Calculated properties

Mn2Ni9Sn (P-3m1, No. 164) was studied in DFT-PBEsol, where its net magnetization equals 0.78 Bohr magnetons per atom.
Within DFT-r2SCAN, Al7Ru (Cmmm, No. 65) is found to have an average volume per atom of 15.0 Å^3/atom.
Au2S (Pn-3m, No. 224) (uniaxial strain ε = -0.8% along [111]) was studied in DFT-PBEsol, where its calculated E_g equals 1.95 eV.
Within revTPSS, Ir7Ru (Fm-3m, No. 225) is found to have an average volume per atom of 14.0 Å^3/atom.
1T-NbTe2 (P-3m1, No. 164) (uniaxial strain ε = -1.5% along [1-100]) was studied in rev-vdW-DF2, where its electronic DOS in a window of about ±0.2 eV centered on the Fermi energy equals 0.690 states/eV per atom, its ⟨v_F⟩ equals 4.221 10⁵ m/s, its strain energy per atom equals 1.672 meV atom⁻¹ and its uniaxial stress (tension positive) equals -1.325 GPa.
Within vdW-DF3-opt1, rock salt AlAs is found to have a calculated E_g of 0.00 eV. Measurements on AlAs (F-43m) find a band gap of 2.16 eV (298 K).
NiSiSr (P4/nmm, No. 129) ((001) biaxial strain, ε = +1%) was studied in DFT-PBEsol, where its lowest optical phonon frequency at Γ (imaginary shown as negative) equals 83.58 cm-1.
Within DFT-PBEsol, CaGa3LiRu (R3m, No. 160) ((0001) biaxial strain, ε = +0.75%) is found to have an electronic DOS in a window of about ±0.2 eV centered on the Fermi energy of 0.626 states/eV per atom, a strain energy per atom of 0.889 meV atom⁻¹ and a mean in-plane stress σ_∥ (positive = tensile) of 1.061 GPa.
MoTe8TiW2 (P-6m2, No. 187) was studied in rVV10, where its lowest optical phonon frequency at Γ (imaginary shown as negative) equals 13.55 cm-1.
Within DFT-PBEsol, AcKSe2 (R-3m, No. 166) ((0001) biaxial strain, ε = -2%) is found to have a static ε_r of 11.6.
Sr2ZnCd3Ge2Si2 (C2) was studied in PET-OMAD-S (machine-learned potential), where its frequency of the highest optical mode at Γ in the computed cell equals 334.8 cm-1.
Within DFT-PBEsol, Ga2OTi6 (Fm-3m, No. 225) is found to have an arithmetic mean of the Voigt and Reuss shear moduli of 56.46 GPa, a Young's modulus (Voigt–Reuss–Hill average) of 150.4 GPa, a Poisson's ratio ν_H in the Hill approximation of 0.332, a v_L (polycrystal) of 6.280 km/s, a S-wave velocity of the polycrystalline material of 3.152 km/s and a θ_D^el of 432.9 K.
Within revTPSS, ordered Ag2Si0.5Ge0.5Se3 (Cm, No. 8) (in the Ag4SiGeS6 lattice) is found to have an electronic DOS in a window of about ±0.4 eV centered on the Fermi energy of 0.076 states/eV per atom.
Ge3Si (Pmma) (+1.5% biaxial strain in the (010) plane) was studied in DFT-r2SCAN, where its strain energy per atom equals 5.605 meV atom⁻¹ and its mean in-plane stress σ_∥ (positive = tensile) equals 2.656 GPa.
GaO (Immm, No. 71) ((001) biaxial strain, ε = +1.5%) was studied in DFT-r2SCAN, where its average volume per atom equals 13.8 Å^3/atom.
Within BLYP, Bi4O7 (P-1, No. 2) ((001) biaxial strain, ε = +2%) is found to have a calculated E_g of 1.26 eV. In experiments on unstrained Bi4O7 (P-1), the band gap is 1.82 eV (powder, UV-vis diffuse reflectance).